According to MACE-MPA-0 (machine-learned potential), tetragonal Ba3SiO5 (I4/mcm) has a V/N of 17.5 A^3/atom. Experiment gives it a volume of 16.62 Å³/atom (diffraction).
At the GGA-PBEsol level, tetragonal CoNiCu4 (P4/mmm) shows a magnetization M of 0.27 μB/atom.
At the r²SCAN level, ilmenite-type ZnGeO3 shows a low-frequency dielectric constant of 14.1.
According to GGA-PBEsol, In2GaAlSb4 (Pm) has a frequency of the lowest Γ-point optical mode (negative values denote imaginary frequencies) of 28.46 cm⁻¹.
According to HSE06, tetragonal Ca3Sc2O6 (I4/mmm) (same cell size and shape as Ca3Al2O6) has a calculated energy gap of 4.58 eV.
According to GGA-PBEsol, LaNiBN (P4/nmm) has a formation energy of -1.05 eV per atom.
According to r²SCAN, Na3Li3TePo2 (Imm2) (+2.25% uniaxial strain along [001]) has a frequency of the lowest Γ-point optical mode (negative values denote imaginary frequencies) of 43.25 cm⁻¹, an average electronic part of the relative permittivity of 4.605 and a long-wavelength refractive index n_∞ averaged over polarisation directions of 2.146.
According to LDA, tetragonal AgCuAl2Se4 (I-4) (at a pressure of 4 GPa) has a V/N of 21.1 A^3/atom.